- MgHg2Cd2Se5 in I-4m2: HSE calculated energy gap 1.0 eV
- InAl₄N₅ in I4̄, #82: HSE calculated energy gap 4.2 eV [measured: Al0.8In0.2N (alloy, P63mc): band gap = 4.24 eV (film, along c, 300 K, spectroscopic ellipsometry)]